Calculated properties

compound  symmetry  case  theory  remark  result  experiment
yttrium thiophosphate  I$\bar{4}$  on the lattice of InPS4  GGA-PBEsol  -  calculated direct gap E$_{g}$,dir 2.358 eV  -
platinum  Fm$\bar{3}$m  -0.8% uniaxial strain along [110]  GGA-PBEsol  -  volume 15.0 Å³ per atom  unstrained Pt (Fm-3m): volume = 15.08 Å³/atom (diffraction)
SiSn  R-3m  -  MS2  -  D(E) averaged from about 0.2 eV below to about 0.2 eV above E$_{F}$ 0.158 states/eV per atom; average Fermi velocity 4.231 10⁵ m/s  -
hexagonal La2O3  P-3m1  -  PET-OMAD-S (machine-learned potential)  doubtful: it relaxed to a cell whose proportions differ from the given one's by over 8%  elastic modulus C$_{44}$ 79.41 GPa; ν$_{VRH}$ 0.238; isotropic aggregate V$_{P}$ 6.332 km/s; transverse elastic wave velocity in the polycrystal 3.711 km/s; θ$_{D}$ from elastic constants 487.8 K  Debye temperature = 433 K
Sr$_{2}$PI  R$\bar{3}$m  on the lattice of Ca2PI  DFT-LDA  -  calculated band gap 0.76 eV  -
C15 CaPt2  Fd-3m  -  r2SCAN meta-GGA  -  formation energy from the elements -1.02 eV per atom  -
zinc-blende ZnSe  F-43m  -  r2SCAN+D3(BJ)  -  volume 22.2 Å³ per atom  volume = 22.76 Å³/atom (diffraction)
cubic BAs  F-43m  -  PET-OMAD-S (machine-learned potential)  -  volume 13.6 Å³ per atom  volume = 13.63 Å³/atom (diffraction)
dibarium nitride  R$\bar{3}$m  -  GGA-PBEsol  -  ρ$_{0λ}$ within the basal plane 21.85 10⁻¹⁶ Ω m²; out-of-plane (c-axis) ρλ product 80.39 10⁻¹⁶ Ω m²  -
B2 CuPd  -  -  GGA-PBEsol  -  Drude plasma energy ħω_p averaged over directions 5.972 eV; bulk resistivity × MFP, directional mean 8.552 10⁻¹⁶ Ω m²; ν$_{VRH}$ 0.368  -
LuCu2Si2  I4/mmm  -  GGA-PBEsol  -  D(E) averaged from about 0.2 eV below to about 0.2 eV above E$_{F}$ 0.205 states/eV per atom; G$_{VRH}$ 75.36 GPa; modulus of elasticity (Hill average) 189.8 GPa; elastic modulus C$_{11}$ 213.4 GPa; elastic modulus C$_{12}$ 69.71 GPa; elastic modulus C$_{13}$ 97.52 GPa  -
cristobalite-type BPO4  I-4  at 1.5 GPa  GGA-PBEsol  -  volume 10.4 Å³ per atom  BPO4 (I-4) at ambient pressure: volume = 10.38 Å³/atom (diffraction)